Computed values

cuprite Cu2O, -3% uniaxial strain parallel to [110] by PBEsol -> softest optical mode frequency at q = 0 (negative if unstable) 63.82 1/cm
SrLa2Se2F4 (space group I4/mmm) by PBEsol -> conduction-band effective mass 0.51 mₑ
IrNiSi2 (iridium nickel silicide) (space group Pmn21) by PBEsol -> E_form -0.68 eV atom⁻¹
ScZrV2Sb2 (scandium zirconium vanadium antimonide) (space group I4mm) by PBEsol -> average volume per atom 18.9 Å³ per atom
Pd-Ni-In compound PdNiIn2 (space group Fm-3m) by AM05 (remark: doubtful: it includes the strain energy of another functional's geometry) -> E_form -0.26 eV atom⁻¹
Ta-W-Mo compound Ta2WMo (space group Fm-3m) by rMS-RPBEl -> DOS within ~0.2 eV of E_F 0.678 states/eV per atom, mean Fermi velocity ⟨v_F⟩ 7.086 10⁵ m/s
tetragonal PbTiO3 (space group P4mm) by PBEsol -> average volume per atom 12.7 Å³ per atom; vs measured: volume 12.63 Å³/atom (diffraction)
Ti2Sn3C5 (titanium tin carbide) (space group P3m1) by PBEsol -> reciprocal of the direction-averaged inverse hole effective mass 0.460 mₑ, Hill shear modulus 71.91 GPa, polycrystalline Young's modulus (Hill) 185.3 GPa, single-crystal elastic constant C11 267.7 GPa, single-crystal elastic constant C12 119.9 GPa